First-principles data

Ag2MoO4 (space group Fd-3m) was studied in HSE, where its volume equals 14.8 Å³/atom. When Ag2MoO4 (Fd-3m) is measured, the volume is 14.45 Å³/atom (298 K, diffraction).
La2Cu2Sn (space group P4/mbm) was studied in r²SCAN, where its formation energy equals -0.46 eV/atom.